{"compound": "Cs₂PdHg₂Cl₈", "space_group": "C2/m", "system": "on the lattice of Tl2PdHg2Cl8", "method": "DD-r2SCANH", "calculated VBM–CBM gap [eV]": 4.46}
{"compound": "VS₂H", "space_group": "R3m", "system": "+3% uniaxial strain along [1-100], other dimensions held", "method": "rVV10", "harmonic mean of the directional hole effective masses [m0]": 2.644, "strain energy [meV per atom]": 7.271, "σ (uniaxial, tension positive) [GPa]": 5.490}
{"compound": "Pt₄Fe₄Ga", "space_group": "I4/mmm", "method": "hybrid DFT (HSE06)", "average DOS within approximately ±0.2 eV of the Fermi level [states/eV per atom]": 0.373, "spin polarization near E_F [%]": -37.68, "largest local magnetic moment (spin contribution) [μB]": 3.430}
{"compound": "YSc₂ZnN", "space_group": "P4/mmm", "method": "hybrid DFT (HSE06)", "elastic constant C33 [GPa]": 221.6, "elastic constant C44 [GPa]": 77.32, "Voigt-Reuss-Hill Poisson ratio ν_VRH": 0.199, "longitudinal sound speed in the polycrystalline material [km s⁻¹]": 6.686, "polycrystalline transverse sound velocity [km s⁻¹]": 4.099, "Debye temperature from elastic wave velocities [K]": 508.9}
{"compound": "Cs₂RbKCd₄P₄", "space_group": "C2/m", "system": "+2% biaxial strain in the (010) plane", "method": "PET-OMat-S (machine-learned potential)", "strain energy [meV per atom]": 4.250, "direction-averaged in-plane stress σ_ip (positive for tension) [GPa]": 1.029}
{"compound": "V3Mn4Si", "space_group": "R-3m", "method": "PET-OMat-S (machine-learned potential)", "frequency of the lowest Γ-point optical mode (negative values denote imaginary frequencies) [cm^-1]": 196.7}
{"compound": "AgCuHgSiS4", "space_group": "I-4", "method": "hybrid DFT (HSE06)", "lattice parameter a [Å]": 5.550, "unit cell dimension c [Å]": 10.87, "crystal density [g/cm^3]": 5.239, "average nearest-neighbour interatomic distance [Å]": 2.269}
{"compound": "Co8InSiAl6", "space_group": "Fmmm", "system": "spins alternating (010) planes", "method": "DFT (r2SCAN)", "average DOS within approximately ±0.4 eV of the Fermi level [states/eV per atom]": 0.401, "largest local magnetic moment (spin contribution) [μB]": 0.640}
{"compound": "Pb₂STe", "space_group": "C2/m", "method": "HSEsol", "calculated lowest direct band-gap energy E_dir [eV]": 0.982}
{"compound": "Sr₂CaIn₂As₄", "space_group": "C2/m", "method": "DFT (r2SCAN)", "CBM effective mass [m0]": 0.26}
{"compound": "C₇H₃F₂P", "space_group": "P2₁/m", "method": "rVV10", "B_0 [GPa]": 10}
{"compound": "C54 TiSi2", "space_group": "Fddd", "system": "+0.75% shear strain between [100] and [001]", "method": "hybrid DFT (HSE06)", "average DOS within approximately ±0.2 eV of the Fermi level [states/eV per atom]": 0.267}
{"compound": "Ca3AlO4F", "space_group": "I4/mcm", "method": "SevenNet-l3i5 (machine-learned potential)", "isotropic shear modulus μ (Hill approximation) [GPa]": 58.17, "Young's modulus (Voigt–Reuss–Hill average) [GPa]": 146.6, "elastic constant C11 [GPa]": 161.2, "elastic constant C12 [GPa]": 63.16, "elastic constant C13 [GPa]": 63.33, "elastic constant C33 [GPa]": 222.9}
{"compound": "Ba₂RuFeO₆", "space_group": "Fm-3m", "method": "r2SCAN+rVV10", "largest local magnetic moment (spin contribution) [μB]": 4.042}
{"compound": "ReFeGe", "space_group": "P6₃/mmc", "method": "DFT (r2SCAN)", "crystal density [g/cm^3]": 12.98, "average nearest-neighbour interatomic distance [Å]": 2.495, "lattice parameter a [Å]": 4.214, "unit cell dimension c [Å]": 5.237, "mean distance between the rhenium site and the 14 closest atoms [Å]": 2.742}
{"compound": "WMo₃", "space_group": "P2/m", "method": "PET-OMat-S (machine-learned potential)", "volume [Å³/atom]": 15.9}
{"compound": "NaCrO2", "space_group": "C2/m", "method": "DFT-PBEsol", "E_f [eV atom⁻¹]": -1.96, "observed": "NaCrO2 (R-3m): formation enthalpy = -875.3 kJ/mol (298 K)"}
{"compound": "Mg₂HfZrN₄", "space_group": "P2/m", "system": "-1% biaxial strain in the (001) plane", "method": "DFT (r2SCAN)", "remark": "doubtful", "CBM effective mass [m0]": 0.36}
{"compound": "C10H24Cu2N4O8", "space_group": "P-1", "method": "SCAN+rVV10", "remark": "not the ground state; doubtful", "harmonic mean of the directional hole effective masses [m0]": 3.333}
{"compound": "Pd₃Cd", "space_group": "Pm-3m", "system": "on the lattice of Pd3In", "method": "DFT (r2SCAN)", "average DOS within approximately ±0.2 eV of the Fermi level [states/eV per atom]": 0.942}
{"compound": "B2 tin(II) telluride", "method": "DFT (r2SCAN)", "volume [Å³/atom]": 29.3, "observed": "SnTe (Fm-3m): volume = 31.11 Å³/atom (diffraction)"}
{"compound": "NiSn₄", "space_group": "P3₁21", "method": "optB88-vdW", "remark": "doubtful: it includes the strain energy of another functional's geometry", "E_f [eV atom⁻¹]": 0.02}
{"compound": "YFeIn", "space_group": "C2/m", "system": "at 8 GPa", "method": "DFT-PBEsol", "volume [Å³/atom]": 18.8}
{"compound": "wolframite nickel(II) tungstate", "system": "-2% biaxial strain in the (010) plane", "method": "DFT-PBEsol", "strong-absorption edge at α = 10 × 10⁴ cm⁻¹ [eV]": 2.142, "optical reflectance for 589 nm light [%]": 29.49, "index of refraction at 589 nm": 3.310, "optical extinction coefficient at a wavelength of 589 nm": 0.449, "index of refraction at 193 nm": 1.801, "optical extinction coefficient at a wavelength of 193 nm": 1.188}
{"compound": "Ca₂AlCrF₁₀", "space_group": "P-1", "system": "at 3 GPa", "method": "hybrid DFT (HSE06)", "calculated VBM–CBM gap [eV]": 5.57}
{"compound": "Zr2Co3Ni", "space_group": "R-3m", "system": "+1.5% biaxial strain in the (10-10) plane", "method": "EAM (force field)", "strain energy [meV per atom]": 4.791, "direction-averaged in-plane stress σ_ip (positive for tension) [GPa]": 3.648}
{"compound": "Sr₂Rh₄NiP₃", "space_group": "P-4m2", "system": "-1% biaxial strain in the (100) plane", "method": "DFT-PBEsol", "unit cell dimension c [Å]": 9.539, "crystal density [g/cm^3]": 7.566, "average nearest-neighbour interatomic distance [Å]": 2.491, "shortest Rh–neighbor distance in the first coordination shell [Å]": 2.300, "longest Rh–neighbour distance in the first coordination sphere [Å]": 2.448, "strain along the (100) plane normal [%]": 1.122}
{"compound": "MgCdNi₄Ga₂", "space_group": "Cmmm", "system": "on the lattice of MgCdPt4Ga2", "method": "DFT-PBEsol", "average DOS within approximately ±0.2 eV of the Fermi level [states/eV per atom]": 0.564}
{"compound": "BiTiF6", "space_group": "R-3", "system": "-0.75% uniaxial strain along [0001]", "method": "DFT (r2SCAN)", "calculated VBM–CBM gap [eV]": 0.00}
{"compound": "EuCu", "space_group": "P6₃/mmc", "method": "DFT-PBEsol", "B_0 [GPa]": 28}
{"compound": "Pb₃Be₃S₂Se₄", "space_group": "Cm", "system": "+0.75% uniaxial strain along [010]", "method": "PET-OMAD-S (machine-learned potential)", "volume [Å³/atom]": 24.3}
{"compound": "rhombohedral KNbO3", "space_group": "R3m", "system": "-1.5% biaxial strain in the (11-20) plane", "method": "DFT (r2SCAN)", "strain energy [meV per atom]": 4.872, "direction-averaged in-plane stress σ_ip (positive for tension) [GPa]": -3.681}